With DFT (r2SCAN), we obtain for CoGe2 (Cmce) (+1.5% biaxial strain in the (001) plane) (remark: without LO-TO splitting) a highest zone-center phonon frequency of 280 cm⁻¹.
With hybrid DFT (HSE06), we obtain for GeO2 (I-4) (remark: without LO-TO splitting) a highest zone-center phonon frequency of 984 cm⁻¹. Experimentally, GeO2 (rutile-type, P42/mnm) has a highest zone-centre phonon of 873 cm⁻¹ (300 K, micro-Raman spectroscopy).
With DFT (r2SCAN), we obtain for In3BN4 (P-43m) (remark: without LO-TO splitting) a highest zone-center phonon frequency of 689 cm⁻¹.
With EAM (force field), we obtain for TiNi (nickel titanium) (Pmma) (constrained to the TiPd lattice) (remark: without LO-TO splitting) a highest zone-center phonon frequency of 207 cm⁻¹.
With DFT (r2SCAN), we obtain for CsRbTe2 (Pmc2_1) ((001) biaxial strain, ε_∥ = +2%, ε_⊥ = 0) (remark: without LO-TO splitting) a highest zone-center phonon frequency of 167 cm⁻¹.
Calculations on beta1-Cu3Al (under uniaxial strain of +2% in the [001] direction) with hybrid DFT (HSE06) (remark: without LO-TO splitting) yield a highest zone-center phonon frequency of 281 cm⁻¹.
With SevenNet-0 (machine-learned potential), we obtain for IrPt2Cu (Pmmm) (remark: doubtful: it relaxed to a cell whose proportions differ from the given one's by over 8%; without LO-TO splitting) a highest zone-center phonon frequency of 174 cm⁻¹.
Calculations on Bi4P2S3 (P-3m1) (on the lattice of Bi4As2S3) with HSE06+D3 (remark: without LO-TO splitting) yield a highest zone-center phonon frequency of 276 cm⁻¹.
With DFT (PBEsol), we obtain for BaSrSi4 (Immm) (remark: without LO-TO splitting) a highest zone-center phonon frequency of 425 cm⁻¹.
Calculations on RuPd2NiGe2 (P-4m2) with hybrid DFT (HSE06) (remark: without LO-TO splitting) yield a highest zone-center phonon frequency of 285 cm⁻¹.
With hybrid DFT (HSE06), we obtain for RhCuGa2 (I-4m2) (on the lattice of CoCuGa2) (remark: without LO-TO splitting) a highest zone-center phonon frequency of 258 cm⁻¹.
With DFT (PBEsol), we obtain for LaAgNiZn (R3m) (remark: without LO-TO splitting) a highest zone-center phonon frequency of 202 cm⁻¹.
Calculations on MnCo (Pmma) ((001) biaxial strain, ε_∥ = +1%, ε_⊥ = 0) with DFT (PBEsol) (remark: without LO-TO splitting) yield a highest zone-center phonon frequency of 302 cm⁻¹.
Calculations on Ni6Ge2Si (P-62m) with DFT (PBEsol) (remark: without LO-TO splitting) yield a highest zone-center phonon frequency of 399 cm⁻¹.
With DFT (PBEsol), we obtain for ScRuNiSn (F-43m) (remark: without LO-TO splitting) a highest zone-center phonon frequency of 246 cm⁻¹.
Calculations on TaVGa (Imma) (-1% (100) biaxial strain) with DFT (PBEsol) (remark: without LO-TO splitting) yield a highest zone-center phonon frequency of 420 cm⁻¹.
With PET-MAD-S 1.6+D3(BJ) (machine-learned potential), we obtain for SrIn2S4 (strontium indium sulfide) (I422) (remark: without LO-TO splitting) a highest zone-center phonon frequency of 357 cm⁻¹.
With HSE12s, we obtain for Ta3NbRh4 (I4/mmm) (remark: without LO-TO splitting) a highest zone-center phonon frequency of 236 cm⁻¹.
Calculations on SnI2 (tin diiodide) (P3m1) (constrained to the PbI2 lattice) with rVV10 (remark: without LO-TO splitting) yield a highest zone-center phonon frequency of 137 cm⁻¹.
Calculations on reidite (zirconium orthosilicate) (I4_1/a) (+0.8% (001) biaxial strain) with DFT (r2SCAN) (remark: without LO-TO splitting) yield a highest zone-center phonon frequency of 875 cm⁻¹. Experimentally, unstrained ZrSiO4 (I41/a) has a highest zone-centre phonon of 887 cm⁻¹ (298 K, Raman).
With DFT (PBEsol), we obtain for Sc6NiRu2Ir3 (C2/m) (remark: without LO-TO splitting) a highest zone-center phonon frequency of 296 cm⁻¹.
Calculations on trigonal selenium (P3_121) with r2SCAN+D3(BJ) (remark: without LO-TO splitting) yield a highest zone-center phonon frequency of 234 cm⁻¹. In experiments on it, the highest zone-centre phonon is 237 cm⁻¹ (trigonal, A1 mode, Raman scattering).
With rev-vdW-DF2, we obtain for GaS (R-3m) (remark: without LO-TO splitting) a highest zone-center phonon frequency of 354 cm⁻¹. As measured, GaS (3R rhombohedral R-3m) has a highest zone-centre phonon of 362 cm⁻¹ (film, Raman).
With SevenNet-l3i5 (machine-learned potential), we obtain for PbCd5Se6 (C2/m) (on the lattice of PbSn5Se6) (remark: doubtful: a control may not isolate what it is meant to, or may not be quite as described; without LO-TO splitting) a highest zone-center phonon frequency of 159 cm⁻¹.